Computed values

DFT-HSE06 predicts that Cs2Sc2SO3 (space group R-3m) (on the lattice of Cs2Al2SO3) has a theoretical energy band gap of 5.1 eV.

DFT-PBEsol gives high tridymite (SiO2) (-1% (0001) biaxial strain) a CBM effective mass of 0.60 m₀. When SiO2 (amorphous) is measured, the electron mass is 0.5 m_e (film, tunnelling effective mass, thermally grown thin oxide, Fowler-Nordheim tunnelling).

optB88-vdW gives ordered CdSe0.2Te0.8 (space group R3m) (-2.4% (0001) biaxial strain) a harmonic average of the effective mass of holes over crystal directions of 0.125 m₀.

DFT-PBE predicts that In2NAs (space group Pmn21) (ε_biax = +3.6% in the (001) plane, all other strains zero) (remark: doubtful) has a ΔE vs. the undeformed cell of 25.52 meV atom⁻¹.

PBEsol0 predicts that AgCNS (space group P63mc) has a theoretical minimum direct band gap of 3.690 eV.

DFT-PBEsol predicts that ZrSiC2 (space group P3m1) (+1.6% (0001) biaxial strain) has a mean atomic volume of 13 Å^3/atom.

DFT-PBE predicts that ordered ZnIn0.5Ga1.5O4 (space group R-3m) (remark: doubtful) has a harmonic average of the effective mass of holes over crystal directions of 2.693 m₀.

PET-MAD-S 1.6 (machine-learned potential) gives intermetallic ZrAg (space group Pm-3m) a mean atomic volume of 20 Å^3/atom. In experiments on ZrAg (P4/nmm), the volume is 19.85 Å³/atom (diffraction).

HSE06@PBE gives a sheet of GeBiInSe4 a theoretical minimum direct band gap of 1.288 eV.

PET-OMAD-S (machine-learned potential) gives W3ReO12 (space group Im-3m) a mean atomic volume of 14 Å^3/atom.

PBE0 gives SnHfSSe3 (space group P3m1) a theoretical minimum direct band gap of 2.377 eV.

DFT-PBE predicts that LiAg3Cl2Br2 (space group P4mm) (uniaxial strain ∥ [100]: -2%) has a ΔE vs. the undeformed cell of 0.722 meV atom⁻¹ and a uniaxial normal stress (compression negative) of -0.485 GPa.

DFT-r2SCAN predicts that cubic perovskite CsCdF3 has a Poisson's ratio (Hill) of 0.310, an isotropic aggregate V_P of 4.324 km/s, a polycrystalline transverse sound velocity of 2.268 km/s and an elastic Debye temperature θ_D of 287.8 K. In experiments on it, the Poisson's ratio is 0.307 (cubic perovskite, 298 K, Hill average of single-crystal elastic constants, ultrasonic pulse), the longitudinal speed of sound is 4.226 km/s (perovskite (cubic), 298 K, Hill average from single-crystal constants, ultrasonic pulse) and the Debye temperature is 284.2 K (perovskite (cubic), 298 K, from elastic constants, from room-temperature elastic constants, Hill average).

vdW-DF gives YAg2P2 (space group I4/mmm) a mean atomic volume of 20 Å^3/atom.

PBE+U gives Na2Fe3TaO8 (space group C2/m) a formation energy from the elements of -2.2 eV/atom.

DFT (LDA) gives a sheet of ZrTe2 (+0.5% uniaxial strain along a shortest lattice vector) a theoretical energy band gap of 0.0 eV.

DFT-PBE predicts that strontium calcium fluoride (SrCa2F6) (space group I4/mmm) has a minimum optical phonon frequency ω_min at the Γ point (imaginary modes negative) of 93.88 cm⁻¹, an average electronic part of the relative permittivity of 2.253, a n_∞ (orientational average) of 1.501 and a birefringence n_∥ − n_⊥ relative to the optic axis of 0.002.

DFT-r2SCAN predicts that beryllium thallium nickel fluoride (Be3TlNiF9) (space group P-6c2) has a largest atomic spin magnetic moment of 1.790 μ_B.

r²SCAN+D3(BJ) predicts that ordered AlSe0.625S0.375 (space group Cm) has a harmonic average of the effective mass of holes over crystal directions of 0.596 m₀.

B3PW91 predicts that TiSiO4 (space group Cmmm) has a theoretical energy band gap of 2.9 eV.

DFT-PBEsol gives CuAlNBr (space group I212121) (+1.6% (001) biaxial strain) a largest N–ligand distance in the first coordination shell of 1.928 angstrom and an out-of-plane strain normal to (001) of -1.533 %.

GFN1-xTB (tight binding) gives MoSSe (space group P-3m1) (remark: doubtful: it relaxed to a cell whose proportions differ from the given one's by over 8%) a relative energy E_rel (reference: P3m1 ordering) of 12.33 meV atom⁻¹.

WC gives a sheet of Ga4Se3S a theoretical energy band gap of 1.9 eV.

PET-OMat-S (machine-learned potential) gives HfNb2CN2 (space group C2/c) a highest Γ-point phonon frequency of the simulation cell of 665.6 cm⁻¹ and a relative energy E_rel (reference: Immm ordering) of -15.49 meV atom⁻¹.

HSE06@PBE predicts that InS (space group I4/mcm) (+1.5% uniaxial strain along [001], other dimensions held) has a theoretical minimum direct band gap of 0.855 eV. As measured, unstrained InS (Pnnm) has a smallest direct gap of 2.44 eV (single crystal, 300 K, optical measurements).

PET-OMat-S (machine-learned potential) predicts that CdAl7 (space group P4/mmm) has a bulk modulus B of 70 GPa.

DFT-PBE predicts that Re (space group Fm-3m) has a density of states within about 0.2 eV of the Fermi energy of 0.860 states/eV per atom, a Fermi velocity averaged over the Fermi surface of 7.226 10⁵ m/s, a Hill shear modulus of 186.9 GPa, a modulus of elasticity (Hill average) of 478.9 GPa, an elastic constant C11 of 557.1 GPa and an elastic constant C12 of 268.2 GPa. Experiment gives Re (hexagonal, P63/mmc) a shear modulus of 178 GPa and a Young's modulus of 460.91 GPa.

EAM (force field) gives alpha-Zr (ε_biax = +3% in the (10-10) plane, all other strains zero) a minimum optical phonon frequency ω_min at the Γ point (imaginary modes negative) of 93.44 cm⁻¹.

DFT-PBEsol predicts that a two-dimensional structure of zirconium tin selenide (ZrSnSe4) (uniaxially strained in-plane by +4.8%, normal to a shortest lattice vector) has a theoretical energy band gap of 0.0 eV.

PET-OMat-S (machine-learned potential) predicts that Ce2HfO6 (space group Immm) (+3% uniaxial strain along [100]) has a mean atomic volume of 13 Å^3/atom.

EAM (force field) gives intermetallic PdAu (space group R-3m) (+3.6% (10-10) biaxial strain) a mean atomic volume of 16 Å^3/atom.

DFT-PBE predicts that a two-dimensional structure of ordered Hf0.5Zr0.5S2 (uniaxially strained in-plane by +1%, normal to a shortest lattice vector) has a CBM effective mass of 0.46 m₀.